[GGA-PBEsol] marcasite-type RuSb2 (Pnnm): atomic volume = 21.0 Å^3/atom; vs experiment: volume 21.05 Å³/atom (diffraction)